First-principles data

Crystal, Symmetry, System, Functional, Atomic volume [Å³ per atom], experimental value
Pd3Cd4, C2/m, -, DFT (PBE), 21.1, -
In2SeS, P-6m2, -, PBE+D3(BJ), 27.7, -
hexagonal MoCrCN, P6̄m2, under 2 GPa, PET-MAD-S 1.6 (machine-learned potential), 9.2, -
TiNb5N6, P-6m2, -, vdW-DF2, 11.3, -
tetragonal perovskite strontium hafnate, -, +1.5% (001) biaxial strain, DFT (PBE), 14.2, -
Mg4Bi2Se, P4/mmm, -, DFT (LDA), 27.0, -
NbV3C2N2, Pmm2, -, PET-MAD-S 1.6 (machine-learned potential), 9.5, -
rhombohedral La₂FeAl₃ intermetallic, R3̄m, -, DFT (PBE), 21.3, -
Li2NbBiO6, R3, -, SevenNet-l3i5 (machine-learned potential), 12.4, -
rock salt hafnium nitride, -, -, DFT (PBEsol), 11.3, volume 11.53 Å³/atom (diffraction)
tetragonal PbGe₃ (lead germanide), P4̄m2, -, SevenNet-l3i5 (machine-learned potential), 28.3, -
hexagonal Ni₇Si₄ (nickel silicide), P6̄m2, -, MACE-MPA-0 (machine-learned potential), 11.6, -